- Ni2PCl (P3m1): GGA-PBEsol atomic volume 15 Å3/atom
- GaIn$_{3}$Se$_{3}$S (P3m1): LDA atomic volume 26 Å3/atom
- Mo$_{5}$Ta (P2/m), uniaxial strain ∥ [010]: +3%: SevenNet-l3i5 (machine-learned potential) atomic volume 16 Å3/atom
- CoAuAg6In4 (Cm): PET-OMat-S (machine-learned potential) atomic volume 19 Å3/atom
- CoRu$_{3}$ (P$\bar{6}$m2): GGA-PBE (remark: doubtful) atomic volume 13 Å3/atom
- Sc$_{3}$C$_{2}$F (P$\bar{3}$m1): SevenNet-0 (machine-learned potential) atomic volume 13 Å3/atom
- RuCo3GeSi3 (R3): GGA-PBE atomic volume 12 Å3/atom
- Fe3NiSi (P213): GGA-PBEsol atomic volume 11 Å3/atom
- SnGe (I$\bar{4}$m2), (110) biaxial strain, ε = +0.5%: LDA atomic volume 22 Å3/atom
- MoWZr$_{2}$S$_{8}$ (P3m1), pressure: 2 GPa: PBE+D3(BJ) atomic volume 19 Å3/atom
- Co5Pd3 (P-6m2), +0.5% uniaxial strain along [0001]: MACE-MPA-0 (machine-learned potential) atomic volume 13 Å3/atom
- tetragonal zirconium(IV) oxide: CHGNet 0.3.0 (machine-learned potential) atomic volume 12 Å3/atom; vs expt.: volume 11.13 Å³/atom (diffraction)
- Ti$_{3}$Ag$_{2}$La$_{2}$O$_{10}$ (I4/mmm), pressure: 5 GPa: PET-OMat-S (machine-learned potential) atomic volume 12 Å3/atom; vs expt.: Ti3Ag2La2O10 (I4/mmm) at ambient pressure: volume 12.43 Å³/atom (diffraction)
- ZrSiC$_{2}$ (P3m1): GGA-PBE atomic volume 13 Å3/atom
- VNbTaSi$_{6}$ (P2): GGA-PBE atomic volume 14 Å3/atom
- zirconium(IV) silicate (P2): GGA-PBEsol atomic volume 19 Å3/atom; vs expt.: ZrSiO4 (I41/amd): volume 10.94 Å³/atom (diffraction)
- ZnPbSe$_{2}$ (R$\bar{3}$m): SevenNet-0 (machine-learned potential) atomic volume 24 Å3/atom
- ZnMgO$_{2}$ (P$\bar{4}$m2), (001) biaxial strain, ε = -1%: rigid-ion Morse (force field) atomic volume 12 Å3/atom
- Al3As2Sb (P3m1): SCAN atomic volume 25 Å3/atom
- tungsten(IV) sulfide (P6$_{3}$/mmc), (0001) biaxial strain, ε = +2.4%: GFN1-xTB (tight binding) atomic volume 18 Å3/atom; vs expt.: unstrained WS2 (P63/mmc): volume 17.68 Å³/atom (diffraction)
- GST-124 (R$\bar{3}$m): rev-vdW-DF2 atomic volume 31 Å3/atom
- GaPd$_{2}$La$_{2}$As (Imm2): GGA-PBEsol atomic volume 22 Å3/atom
- SnSi$_{5}$C$_{6}$ (C2), pressure: 10 GPa: GFN1-xTB (tight binding) atomic volume 11 Å3/atom
- zinc-blende mercury(II) selenide (F$\bar{4}$3m), (111) biaxial strain, ε = +2.4%: MACE-MPA-0 (machine-learned potential) atomic volume 32 Å3/atom; vs expt.: unstrained HgSe (F-43m): volume 27.98 Å³/atom (diffraction)